Computed values

PBEsol gives In3GaAlP5 in R3m a lattice constant a of 4.035 Å and a lattice constant c of 49.58 Å.

PBEsol gives Mo₂N₃Ta in R32 a calculated band gap of 0.00 eV.

LDA predicts that bcc iron has a density of states within about 0.4 eV of the Fermi level of 0.994 states/eV per atom, a spin polarisation near the Fermi level of 32.52 % and a largest spin moment on one atom of 2.196 μB. Experimentally, Fe (Im-3m) has an ordered moment of 2.2 μB (for Fe, neutron scattering).

PBEsol predicts that the MoW₃(010) surface in Cmmm (4.5 Å thick film) has a density of states within about 0.2 eV of the Fermi level of 0.991 states/eV per atom.

HSE06 gives gallium replacing tin (next to 3 S and 3 Se) in a sheet of S₂Se₄Sn₃ (1/9 substitution) a calculated widest gap near the Fermi level of 0.872 eV, a calculated gap between filled and empty levels of 0.091 eV, a net spin moment of the cell of 1 μB and a largest spin moment on one atom of 0.247 μB.

PBEsol predicts that BiGaNi₂ in Pmc2₁ (remark: without LO-TO splitting) has a highest zone-center phonon of 237 cm-1.

PET-OMat-S (machine-learned potential) gives eta-Ni₃Ti in P6₃/mmc a formation energy of -0.48 eV/atom. In experiments on it, the formation enthalpy is -139.3 kJ/mol, or -0.3609 eV/atom (hexagonal, 298 K).

AM05 gives a (010) thin film of MoTaW (thickness: approx. 14 Å, indexing: ordered cell) a work function of 4.35 eV.

PBE+D3 gives the (010) surface of Ag2O3 in Fdd2 (9.7 Å film) an electron affinity of 6.74 eV.

PBE+D3(BJ) gives lithium thiogallate (LiGaS₂) in P3̄m1 a hole mass (harmonic mean over directions) of 0.524 m_e.

PBEsol gives a neutral P vacancy (next to 3 B and 1 Ga) in GaBP2 in R3m (28-atom cell) a largest spin moment on one atom of 0.084 μB.

PBEsol gives the (101̄0) surface plane of calcium nitride hydride (Ca₂NH) in P3̄m1 (12.0 Å thick film) an ionization potential of 2.06 eV.

PBEsol gives the CsCl-type cesium iodide(110) surface (12.7 Å thick film) a surface energy of 0.13 J/m2.

PBE predicts that the TiW₄(0001) surface in R3̄m (9.2 Å thick film) has a work function of 4.16 eV.

PET-OMat-S (machine-learned potential) predicts that tetragonal zirconium oxysulfide has a volume of 13.9 Å³/atom. Experiment gives ZrOS (P213) a volume of 15.40 Å³/atom (diffraction).

r2SCAN+rVV10 gives a two-dimensional structure of Ga₂SeTe in R3m (number of layers: 1) (remark: doubtful) an electron affinity of 4.06 eV.